{"formula": "In2GaAlO6", "sg": "R3", "xc": "optB88-vdW", "reciprocal of the direction-averaged inverse hole effective mass [mₑ]": 1.721}
{"formula": "orthorhombic Al₂GaAs₃", "sg": "Imm2", "xc": "PBEsol", "computed minimum direct band gap [eV]": 1.363}
{"formula": "rhombohedral InGaSe₂", "sg": "R3m", "case": "ε_biax = -2.4% in the (0001) plane, all other strains zero", "xc": "LDA", "lowest zone-center optical phonon frequency (negative if imaginary) [1/cm]": 47.83}
{"formula": "rhombohedral In₃GaO₆", "sg": "R3̄", "case": "R3̄ ordered phase, 12% dissimilar pairs", "xc": "r2SCAN", "remark": "doubtful: it includes the strain energy of another functional's geometry", "enthalpy of formation [eV/atom]": -1.89}
{"formula": "orthorhombic ZrSiGe₂", "sg": "Pmm2", "xc": "LDA", "remark": "without LO-TO splitting", "maximum zone-center phonon frequency (no LO-TO splitting) [1/cm]": 355}
{"formula": "trigonal MoTa₂", "sg": "P3̄m1", "case": "same cell size and shape as NbTa₂", "xc": "r2SCAN", "density of states within about 0.2 eV of the Fermi energy [states/eV per atom]": 0.968}
{"formula": "NiAs-type titanium monosulphide", "case": "under uniaxial strain of +3% in the [112̄0] direction", "xc": "vdW-DF-C09", "remark": "doubtful: the average over energy may be far from the value at the Fermi level itself, and can even change the other way", "density of states within about 0.2 eV of the Fermi energy [states/eV per atom]": 0.564}
{"formula": "rhombohedral germanium(II) selenide", "expt.": "GeSe (gamma, hexagonal layered, P63mc): highest zone-centre phonon 269 cm⁻¹ (Raman spectroscopy)", "xc": "PBE", "remark": "without LO-TO splitting", "maximum zone-center phonon frequency (no LO-TO splitting) [1/cm]": 156}
{"formula": "monoclinic TaNb₃Se₈", "sg": "P2/m", "case": "under uniaxial strain of -1.5% in the [100] direction", "xc": "PBEsol", "density of states within about 0.4 eV of the Fermi energy [states/eV per atom]": 0.648}
{"formula": "orthorhombic Cs₂PbSnI₆", "sg": "Pmc2₁", "case": "(001) plane strained biaxially by +1.5%", "xc": "PBE", "remark": "doubtful", "reciprocal of the direction-averaged inverse hole effective mass [mₑ]": 1.148}
{"formula": "HfZrVS6", "sg": "P3m1", "xc": "PBEsol", "volume [Å3/atom]": 19.2}
{"formula": "monoclinic In₃AlP₂As₂", "sg": "Cm", "case": "(100) plane strained biaxially by +3%", "xc": "PBEsol", "volume [Å3/atom]": 26.3}